First-principles data

| Crystal | Symmetry | experiment | Functional | Volume [Å³/atom] |
|---|---|---|---|---|
| Na2V2B2O9 | R-3 | - | DFT-r2SCAN | 13.1 |
| Na₂RuNbO₆ | R3̄ | - | DFT-r2SCAN | 12.5 |
| Y₄Cu₃Al₅ | C2/m | - | DFT-r2SCAN | 18.8 |
| α-Ti₂O₃ | - | volume 10.44 Å³/atom (diffraction) | DFT-r2SCAN | 10.3 |
| KSbF6 | P-31c | - | DFT-r2SCAN | 18.6 |
| Ac2MnFeO6 | I4/m | - | r2SCAN+U | 12.7 |
| LiAlTe2 | P-4m2 | - | HSEsol | 28.9 |
| arsenolite (As₂O₃) | - | volume 16.98 Å³/atom (diffraction) | r2SCAN+rVV10 | 16.3 |
| Cr₂BrCl₃ | Pm | - | r2SCAN+rVV10 | 23.2 |
| LiThIrSn | F4̄3m | - | DFT-r2SCAN | 21.8 |
| ZrPbGeTe | P4/nmm | - | DFT-r2SCAN | 26.0 |
| Tl₂CrO₄ | P3̄m1 | Tl2CrO4 (Pnma): volume 17.91 Å³/atom (diffraction) | DFT-PBE | 19.6 |
| CaBeF4 | Cmcm | - | DFT-r2SCAN | 11.9 |
| Cu₂GeSe₃ | Cc | volume 21.48 Å³/atom (293 K, diffraction) | DFT-PBE | 22.3 |
| NbMo₂Te₅I | R3m | - | r2SCAN+rVV10 | 26.4 |
| Ag₃AsO₄ | P4̄3n | volume 14.31 Å³/atom (diffraction) | DFT-r2SCAN | 14.5 |
| LiCuUO₄ | Imma | - | DFT-r2SCAN | 12.8 |
| Li3EuSb2 | P-3m1 | - | r2SCAN+rVV10 | 22.4 |
| beta-Ag2Te | P21/c | volume 22.56 Å³/atom (297 K, diffraction) | r2SCAN+rVV10 | 23.9 |
| EuHgGeSe₄ | Ama2 | - | r2SCAN+rVV10 | 26.9 |
| LuAlO₃ | R3c | - | DFT-r2SCAN | 10.0 |
| BaCdAu₂(CN)₆ | C2/m | - | DFT-r2SCAN | 20.8 |
| EuRuRhP2 | I-4m2 | - | DFT-r2SCAN | 17.7 |
| Ir₃Pt₂B₃ | R3m | - | DFT (LDA) | 11.5 |